* Pd6NiBi (P4/mmm), -1% uniaxial strain along [001]: r2SCAN meta-GGA (remark: doubtful) orbital part of the moment on the most strongly magnetic element 0.062 μ_B, E(ε) − E(0) 0.179 meV atom⁻¹, uniaxial normal stress (compression negative) -0.512 GPa
* TiTaCr (Imma): DFT (PBEsol) (remark: without LO-TO splitting) top zone-centre optical mode 392 cm^-1
* tetragonal Sc2OsAu (P4/mmm, No. 123): r2SCAN meta-GGA formation enthalpy -0.7 eV per atom
* orthorhombic Ni6Al5Si (Cmmm, No. 65): SevenNet-l3i5 (machine-learned potential) bulk elastic modulus 169 GPa
* monoclinic TiPt2Se4Te2 (Cm, No. 8): vdW-DF-C09 density of states within about 0.2 eV of the Fermi energy 0.289 states/eV per atom
* BaLaTe2F (P4/nmm): LDA (VWN) theoretical band-gap energy 0.0 eV
* AlB2-type niobium diboride (P6/mmm, No. 191), ε_biax = +3.6% in the (10-10) plane, all other strains zero: HSE12s density of states within about 0.2 eV of the Fermi energy 0.324 states/eV per atom, average electron speed at the Fermi level 9.080 10⁵ m/s
* cubic YbPo (Fm-3m, No. 225): r2SCAN+SOC atomic volume 33 A^3/atom; vs experiment: volume 35.00 Å³/atom (diffraction)
* La2Mo4O15 (P21/c), +0.5% biaxial strain in the (001) plane: r2SCAN meta-GGA largest Mo–ligand distance in the first coordination shell 1.820 angstrom, perpendicular strain ε_⊥ along the (001) normal -0.371 %
* TaCuSi (P63/mmc): OFR2 density of states within about 0.2 eV of the Fermi energy 0.302 states/eV per atom
* trigonal Zr2PtS2Se4 (P3m1, No. 156): r2SCAN meta-GGA theoretical minimum vertical band gap 0.855 eV
* NiGe2 (C2/m): PET-OMat-S (machine-learned potential) bulk elastic modulus 103 GPa
* orthorhombic NaHg2GaS4 (Fmm2, No. 42): DFT (PBEsol) theoretical band-gap energy 0.8 eV
* cubic IrAl2 (Fm-3m, No. 225): DFT-LDA density of states within about 0.2 eV of the Fermi energy 0.408 states/eV per atom, average electron speed at the Fermi level 8.626 10⁵ m/s
* monoclinic Pd6CuAu (P2/m, No. 10): r2SCAN meta-GGA mass per unit volume 12.49 g cm⁻³, nearest-neighbor distance averaged over all atoms 2.708 angstrom, lattice parameter along the a axis 4.788 angstrom, length of lattice vector b 2.765 angstrom, lattice constant c 9.155 angstrom, β (conventional cell) 99.59 deg
* rhombohedral indium gallium zinc oxide (R3m, No. 160): TPSSh theoretical band-gap energy 2.3 eV; vs experiment: InGaZnO4 (phase not stated): band gap 3.4 eV
* trigonal Ga6NP5 (P3m1, No. 156), under biaxial strain of +0.5% in the (0001) plane: DFT (PBEsol) atomic volume 19 A^3/atom
* cubic V6PtAl (Pm-3, No. 200): BLYP (remark: doubtful: it includes the strain energy of another functional's geometry) formation enthalpy -0.3 eV per atom
* orthorhombic ScNi2Pt2Au (Imm2, No. 44), ε_biax = +2.4% in the (001) plane, all other strains zero: OFR2 density of states within about 0.2 eV of the Fermi energy 0.854 states/eV per atom
* AgZn2GaS4 (Ama2): MACE-MPA-0 (machine-learned potential) formation enthalpy -0.6 eV per atom
* tetragonal Ru5Sn2Si (I4/mmm, No. 139): PBEsol+DMFT largest persistent d-electron local moment in the paramagnet 0.622 μ_B, largest instantaneous d-shell magnetic moment 1.658 μ_B, m*/m_band 1.451
* VNi6Si (P4/mmm), +1.6% uniaxial strain along [100]: DFT (PBEsol) atomic volume 11 A^3/atom
* monoclinic Pb2BeSnTe4 (P2/m, No. 10): N12 atomic volume 29 A^3/atom
* tetragonal Ca2Au4GaGe3 (P-4m2, No. 115): r2SCAN meta-GGA lattice parameter along the a axis 4.321 angstrom, lattice constant c 10.90 angstrom, mass per unit volume 9.425 g cm⁻³, nearest-neighbor distance averaged over all atoms 2.698 angstrom, minimum first-shell distance around Ca 3.270 angstrom, largest Ca–ligand distance in the first coordination shell 3.547 angstrom